DFT results

Fe4Co4Pt [Imm2] | PET-OMat-S (machine-learned potential) | elastic Debye temperature θD: 309.7 K
orthorhombic MgTiPd2 [Cmmm, #65] | PBEsol | elastic Debye temperature θD: 326.7 K
tetragonal Y4InSe2S [I4/mmm, #139] | PET-MAD-S 1.6 (machine-learned potential) | elastic Debye temperature θD: 285.3 K
orthorhombic FeCd6 [Cmcm, #63] | MACE-MPA-0 (machine-learned potential) | elastic Debye temperature θD: 160.4 K
monoclinic MoPAs [C2/m, #12] | PBEsol | elastic Debye temperature θD: 520.5 K
orthorhombic La4GeP2 [Cmcm, #63] | PBEsol | elastic Debye temperature θD: 228.8 K
tetragonal CaScSe2 [P4/mmm, #123] | PBEsol | elastic Debye temperature θD: 365.7 K
NbMo5CN5 [Pm] | PET-MAD-S 1.6 (machine-learned potential) | elastic Debye temperature θD: 573.3 K
orthorhombic CoNiAs [Pnma, #62] | PBEsol | elastic Debye temperature θD: 379.1 K
cubic RuFeRhGa [F-43m, #216] | PBEsol | elastic Debye temperature θD: 448.8 K
hexagonal MgRuO3 [P6_322, #182] | N12 | elastic Debye temperature θD: 534.8 K
Ba3NbSn2O9 [P-3m1] | SevenNet-0 (machine-learned potential) | elastic Debye temperature θD: 436.3 K
Sc4GeBiTe2 [P2/m] | r2SCAN | elastic Debye temperature θD: 301.7 K
orthorhombic PbCdSn2Te3Se [Pmmm, #47] | PET-OMat-S (machine-learned potential) | elastic Debye temperature θD: 181.0 K
triclinic Y4SeS7 [P1, #1] | HSE06 | elastic Debye temperature θD: 329.8 K
monoclinic Ta2Nb4CN5 [C2/m, #12] | PBEsol | elastic Debye temperature θD: 668.7 K
orthorhombic CsRbAuP [Ama2, #40] | PBEsol | elastic Debye temperature θD: 116.2 K
monoclinic LaYO3 [C2/m, #12] | HSE06 | elastic Debye temperature θD: 371.0 K
ZrTiNi2Ge2 [P-4m2] | MACE-MPA-0+D3(BJ) (machine-learned potential) | elastic Debye temperature θD: 433.0 K
MoRu2Ni2 [Fmm2] | r2SCAN | elastic Debye temperature θD: 457.8 K
orthorhombic SnGePb5Si [P222, #16] | PET-OMAD-S (machine-learned potential) | elastic Debye temperature θD: 133.8 K
monoclinic Cu2CoIrS4 [Pm, #6] | r2SCAN | elastic Debye temperature θD: 303.0 K
orthorhombic BaSrNi2Pb6 [Amm2, #38] | PET-OMat-S (machine-learned potential) | elastic Debye temperature θD: 141.0 K
inverse Heusler Mn2FeAl [F-43m] | PBEsol (remark: doubtful) | elastic Debye temperature θD: 501.7 K
tetragonal W2IrRh [P4/mmm, #123] | PBEsol | elastic Debye temperature θD: 428.5 K
tetragonal Ta2Ti5WMo4 [I4/mmm, #139] | MACE-MPA-0 (machine-learned potential) | elastic Debye temperature θD: 233.3 K
monoclinic Ta2Pt2SiGe [Pm, #6] | MACE-MPA-0 (machine-learned potential) | elastic Debye temperature θD: 245.0 K
rhombohedral CaRuGa2 [R-3m, #166] | PBEsol | elastic Debye temperature θD: 291.6 K
monoclinic Ba4GeTeIBr [P2/m, #10] | r2SCAN | elastic Debye temperature θD: 160.6 K
tetragonal TiPd2Sn [I4/mmm, #139] | PBEsol | elastic Debye temperature θD: 218.4 K [experiment: Debye temperature = 237 K (polycrystal, calorimetric, low-temperature specific heat)]
RbNaCuP [P21/m] | MACE-MPA-0 (machine-learned potential) | elastic Debye temperature θD: 197.1 K
Ba2Au6Tl3In3 [Pm] | PBEsol | elastic Debye temperature θD: 160.7 K